triclinic AuInTe2 (P1), -1.6% isotropic strain within the (001) plane / DSH / calculated minimum direct band gap 1.782 eV
CsLuSeTe (R3m) / DFT-HSE06 / calculated minimum direct band gap 2.608 eV
rhombohedral CdCN2 (R-3m), +2.4% shear, axes [11-20] and [1-100] / DFT-HSE06 / calculated minimum direct band gap 3.648 eV / elastic strain energy 0.704 meV atom⁻¹ / τ 0.703 GPa
tetragonal MgInBr2Cl (P4/mmm), uniaxial strain ∥ [110]: +1% / LAK / calculated minimum direct band gap 3.279 eV
rhombohedral Sb2Se2Te (R-3m) / sX-LDA / calculated minimum direct band gap 0.540 eV
hexagonal Mg5HgO6 (P-6m2) / TASK / calculated minimum direct band gap 0.695 eV
orthorhombic K2NaLiSSe (Pmm2), +0.5% isotropic strain within the (100) plane / DFT-PBEsol / calculated minimum direct band gap 2.480 eV
TiSiC2 (R3m), at 12 GPa / GLLB-SC / calculated minimum direct band gap 2.509 eV
TlAgSe (P4/nmm), on the lattice of KAgSe / r2SCANh / calculated minimum direct band gap 1.503 eV
rhombohedral InS (R-3m), -3% isotropic strain within the (0001) plane / optB88-vdW / calculated minimum direct band gap 1.219 eV [experimental value: unstrained InS (β, orthorhombic): smallest direct gap 2.58 eV]
tetragonal HgCdC4N4S4 (I-4) / DFT-r2SCAN / calculated minimum direct band gap 2.920 eV [experimental value: band gap 3.27 eV]
Al2PSb (Pmc21), -1% biaxial strain in the (001) plane / DFT-HSE06 / calculated minimum direct band gap 1.467 eV
tetragonal CuAlSe2 (P42/m) / evGW@r2SCAN / calculated minimum direct band gap 4.592 eV [experimental value: CuAlSe2 (I-42d): band gap 2.67 eV (295 K)]
trigonal ordered MgSe0.5Te0.5 (P3m1) / DFT-HSE06 / calculated minimum direct band gap 2.627 eV
tetragonal Rb2AsOF5 (I4mm), +0.5% isotropic strain within the (110) plane / DFT-HSE06 / calculated minimum direct band gap 5.474 eV
trigonal AlBN2 (P3m1), +0.5% isotropic strain within the (0001) plane / DFT (LDA) / calculated minimum direct band gap 5.402 eV
rhombohedral ordered AlAs0.4Sb0.6 (R3m) / evGW@r2SCAN / calculated minimum direct band gap 1.741 eV
Ca2SrCl6 (P-62m), on the lattice of Ca2SrBr6 / DFT-r2SCAN / calculated minimum direct band gap 4.933 eV
trigonal BaVSbO6 (P312) / r2SCAN+D3(BJ) / calculated minimum direct band gap 1.973 eV
hexagonal LiTiNO (P-6m2) / DFT-r2SCAN / calculated minimum direct band gap 0.932 eV
orthorhombic GaTaO4 (Cmmm) / QSGW / calculated minimum direct band gap 4.699 eV
tetragonal MgGa2S4 (P-42m) / DD-r2SCANH / calculated minimum direct band gap 3.952 eV
trigonal Bi2STeCl2 (P3m1), [0001] axis strained by +2%, remaining dimensions unchanged / DSH / calculated minimum direct band gap 1.956 eV
K3YNb2O8 (P-3m1) / B3LYP+SOC / calculated minimum direct band gap 6.293 eV